With LDA, we obtain for Si2Se3 (space group R-3m) a lowest optical phonon at the zone centre (negative if imaginary) of 71.89 cm⁻¹.

With HSE06, we obtain for Rh₂CoAl₃ (space group P4/mmm, No. 123) a volume of 12.7 Å³/atom.

Calculations on Zr₃Sc₃Ru₂Pt₄ (space group I4/mmm, No. 139) with HSE06 yield a volume of 17.7 Å³/atom.

Calculations on Zr2CoIr3In2 (space group C222) (+1% biaxial strain in the (010) plane) with mBEEF yield a density of states within about 0.2 eV of the Fermi level of 0.303 states/eV per atom.

Calculations on YSc₂AlN₄ (space group Pmmm, No. 47) with PBEsol yield a formation energy of -1.70 eV/atom.

With rVV10, we obtain for PtSnS₂Se (space group C2/m, No. 12) a volume of 25.4 Å³/atom.

With MACE-MPA-0 (machine-learned potential), we obtain for Ba3SrNb2O9 (space group P-3m1) (+3% uniaxial strain along [11-20]) a volume of 16.6 Å³/atom. Measurements on unstrained Ba3SrNb2O9 (P63/mmc) find a volume of 16.33 Å³/atom (diffraction).

Calculations on Fe₂IrAu (space group C2/m, No. 12) with PET-OMat-S (machine-learned potential) yield a highest zone-centre vibration of the computed cell of 228.8 cm⁻¹.

With r2SCAN, we obtain for RbBa₂TaO₅ (space group Immm, No. 71) (-0.8% biaxial strain in the (010) plane) an energy relative to the unstrained cell of 1.481 meV/atom and a mean in-plane stress, positive in tension of -1.686 GPa.

With GFN1-xTB (tight binding), we obtain for WSSe (space group R3m, No. 160) (+1.5% biaxial strain in the (0001) plane) (remark: doubtful: it relaxed to a cell whose proportions differ from the given one's by over 8%) a volume of 18.0 Å³/atom.

Calculations on YAg₅ (space group F4̄3m, No. 216) with BLYP yield a formation energy of -0.18 eV/atom.

With PBEsol+D3(BJ), we obtain for CaMg₂P₂ (space group P3̄m1, No. 164) (-1.2% uniaxial strain along [0001]) a computed band gap of 1.08 eV.

With r2SCAN, we obtain for SrNiGeZn₂ (space group Cmcm, No. 63) a formation energy of -0.33 eV/atom.

Calculations on MoAs (molybdenum monoarsenide) (space group P6̄m2, No. 187) (-2% uniaxial strain along [0001]) with PBEsol yield a phonon-limited resistivity at 300 K of 13.0 μΩ cm.

With r2SCAN, we obtain for kesterite CuAgZnSnS₄ (remark: without LO-TO splitting) a highest zone-center phonon frequency of 335 cm-1.

Calculations on ilmenite (TiFeO₃) with vdW-DF2 yield a density of states within about 0.2 eV of the Fermi level of 0.387 states/eV per atom, a spin polarisation near the Fermi level of -100 % and a largest spin moment on one atom of 3.521 μB. Experimentally, TiFeO3 (R-3) has an ordered moment of 4 μB (for Fe, approximate, neutron diffraction).

Calculations on AuAgF₆ (space group R3̄, No. 148) with LDA yield a computed band gap of 0.54 eV.

With r2SCAN, we obtain for MnRu₂Bi (space group Immm, No. 71) a lattice constant a of 4.478 Å, a lattice constant b of 4.478 Å, a lattice constant c of 6.333 Å, a density of 12.19 g/cm³, a mean distance to the nearest neighbour of 2.742 Å and a mean distance from Ru to its 8 nearest neighbours of 2.742 Å.

With rVV10, we obtain for ZnWO4 (space group C2/c) a volume of 12.4 Å³/atom. Experiment gives ZnWO4 (P2/c) a volume of 11.07 Å³/atom (293 K, diffraction).

Calculations on CaMn₂P₂ (space group P3̄m1, No. 164) (-0.75% uniaxial strain along [0001]) with r2SCAN+SOC yield a net magnetic moment of 1.22 μB/atom.

Calculations on ScHfIr₂ (space group I4/mmm, No. 139) with PBEsol yield a phonon-limited resistivity at 300 K of 11.8 μΩ cm.

Calculations on Sr2ZnSbAs (space group Cmc21) with PBEsol yield a shear modulus (Hill average) of 26.34 GPa, a Young's modulus (Hill average) of 64.13 GPa, a Poisson's ratio (Hill average) of 0.217, a longitudinal speed of sound in a polycrystal of 3.818 km/s, a transverse speed of sound in a polycrystal of 2.294 km/s and an elastic Debye temperature of 245.8 K.

Calculations on CsKZnSiTe₄ (space group I222, No. 23) with LDA yield a hole mass (harmonic mean over directions) of 0.473 m_e, a shear modulus (Hill average) of 11.71 GPa, a Young's modulus (Hill average) of 30.20 GPa, a highest zone-centre vibration of the computed cell of 351.4 cm⁻¹, an energy of mixing from Cs2ZnSiTe4 and K2ZnSiTe4 in the I-42m structure of 11.71 meV/atom and a Poisson's ratio (Hill average) of 0.290.

Calculations on TiRu₂P₂ (space group I4/mmm, No. 139) (on the lattice of ScRu2P2) with r2SCAN yield a resistivity times mean free path, ρλ (along c) of 9.712 10⁻¹⁶ Ω m².

With PBEsol, we obtain for Zr₃Bi (space group P6₃/mmc, No. 194) a formation energy of -0.26 eV/atom.

Calculations on Ta3W2Cu (space group P4/mmm) with PBEsol yield a density of states within about 0.2 eV of the Fermi level of 0.929 states/eV per atom, a shear modulus (Hill average) of 69.50 GPa, a Young's modulus (Hill average) of 189.6 GPa, an elastic constant C11 of 327.8 GPa, an elastic constant C12 of 211.3 GPa and an elastic constant C13 of 172.0 GPa.

Calculations on Ba4SrTe5 (space group R-3m) (+3.6% uniaxial strain along [0001]) with B3PW91 yield a computed smallest direct gap of 3.190 eV.

With r2SCAN, we obtain for ordered Zn₀.₅Cd₀.₅At₂ (space group P222₁, No. 17) (2 + 2 superlattice) a mean distance from Cd to its 4 nearest neighbours of 2.902 Å.

With rVV10, we obtain for SnBi2Se2Te2 (space group R3m) a volume of 32.7 Å³/atom.

Calculations on cubic perovskite BaMoO3 (space group Pm-3m) (+1.2% biaxial strain in the (001) plane) with r2SCAN yield a lowest optical phonon at the zone centre (negative if imaginary) of 139.1 cm⁻¹.

Calculations on LiAgTe (space group Cmme, No. 67) with r2SCAN yield a hole mass (harmonic mean over directions) of 0.540 m_e.

With HSE06+D3(BJ), we obtain for YTiBr₂Cl₄ (space group P1, No. 1) a formation energy of -2.16 eV/atom.